Calculated properties

| Compound | Space group | System | measured | Theory | Result |
|---|---|---|---|---|---|
| tetragonal KBiO₂ | P4mm | - | - | DFT-PBEsol | density 6.659 g/cm³; mean distance to the nearest neighbour 2.318 Å; lattice constant a 4.229 Å; lattice constant c 3.905 Å; mean distance from the K site to its 4 nearest neighbours 2.626 Å |
| cubic IrAu₃N | Pm3̄m | - | - | DFT-PBEsol | density 17.80 g/cm³; mean distance to the nearest neighbour 2.277 Å; lattice constant a 4.205 Å; mean distance from the Au site to its 2 nearest neighbours 2.103 Å |
| cubic CsTlF₃ | Fm3̄m | ε_biax = +1.6% in the (110) plane | - | DFT-PBE | density 5.594 g/cm³; mean distance to the nearest neighbour 2.489 Å; shortest distance from F to its first shell of neighbours 2.202 Å; longest distance from F to its first shell of neighbours 2.218 Å; strain normal to the (110) plane -1.686 % |
| half-Heusler NiTiSb | - | - | a = 5.878 Å (diffraction) | DFT-PBEsol | density 7.483 g/cm³; mean distance to the nearest neighbour 2.543 Å; lattice constant a 5.874 Å; mean distance from the Ti site to its 4 nearest neighbours 2.543 Å |
| perovskite RbMnF₃ | - | ε_biax = +1% in the (001) plane | unstrained RbMnF3 (perovskite, Pm-3m): density 4.32 g/cm³ | DFT-PBEsol | density 4.352 g/cm³; mean distance to the nearest neighbour 2.280 Å; shortest distance from Rb to its first shell of neighbours 2.978 Å; longest distance from Rb to its first shell of neighbours 3.004 Å; strain normal to the (001) plane -0.766 % |
| trigonal Pb₂BeS₂Se | P3m1 | - | - | DFT-PBEsol | density 6.835 g/cm³; mean distance to the nearest neighbour 2.582 Å; lattice constant a 3.828 Å; lattice constant c 10.85 Å; mean distance from the Be site to its 6 nearest neighbours 2.651 Å |
| tetragonal PbGeO₂ | P4/nmm | - | - | rev-vdW-DF2 | density 7.473 g/cm³; mean distance to the nearest neighbour 2.215 Å; lattice constant a 3.820 Å; lattice constant c 9.496 Å; mean distance from the Pb site to its 4 nearest neighbours 2.294 Å |
| hexagonal InGaSe₃ | P6₃/mmc | - | - | DFT-PBE | density 5.413 g/cm³; mean distance to the nearest neighbour 2.627 Å; lattice constant a 4.255 Å; lattice constant c 16.49 Å; mean distance from the Se site to its first shell of neighbours 2.710 Å |
| monoclinic InAlO₃ | Cm | - | - | DFT-PBE | density 5.439 g/cm³; mean distance to the nearest neighbour 1.912 Å; lattice constant a 12.30 Å; lattice constant b 3.179 Å; lattice constant c 5.968 Å; β of the conventional cell 96.87 ° |
| rhombohedral In | R3̄m | - | In (distorted fcc, I4/mmm): density 7.3 g/cm³ | DFT-PBE | density 6.924 g/cm³; mean distance to the nearest neighbour 3.219 Å; lattice constant a 3.595 Å; lattice constant c 7.381 Å; shortest distance from In to another atom 3.219 Å |
| monoclinic GaInN₂ | Pm | - | - | DFT-PBEsol | density 7.912 g/cm³; mean distance to the nearest neighbour 2.122 Å; lattice constant a 5.533 Å; lattice constant b 3.128 Å; lattice constant c 7.732 Å; β of the conventional cell 90.64 ° |
| monoclinic Zr₂SbAs₃S₁₂ | Pm | - | - | DFT-r2SCAN | density 2.887 g/cm³; mean distance to the nearest neighbour 2.236 Å; lattice constant a 7.182 Å; lattice constant b 9.752 Å; lattice constant c 7.513 Å; β of the conventional cell 92.85 ° |